{"compound": "Hf4Re3Be5", "space_group": "P63/mmc", "method": "DFT (r2SCAN)", "volume [Å³/atom]": 14.8}
{"compound": "Ca₂MnGe₂", "space_group": "I4₁/amd, No. 141", "method": "DFT (r2SCAN)", "volume [Å³/atom]": 22.7}
{"compound": "Cr2OsO6", "space_group": "P42/mnm", "method": "DFT (r2SCAN)", "volume [Å³/atom]": 10.1}
{"compound": "PbBi2Te4", "space_group": "R3m", "method": "r²SCAN+rVV10", "volume [Å³/atom]": 34.7}
{"compound": "Na₂CrCl₄", "space_group": "C2/c, No. 15", "method": "r²SCAN+U", "volume [Å³/atom]": 25.4, "experiment": "Na2CrCl4 (P21/c): volume = 22.69 Å³/atom (diffraction)"}
{"compound": "6H-SrIrO₃", "space_group": "C2/c, No. 15", "method": "DFT (r2SCAN)", "volume [Å³/atom]": 12.7}
{"compound": "CeFeGe₃", "space_group": "I4mm, No. 107", "method": "DFT-PBE", "volume [Å³/atom]": 18.4}
{"compound": "UNiGe", "space_group": "Pnma", "method": "DFT (r2SCAN)", "volume [Å³/atom]": 17.9}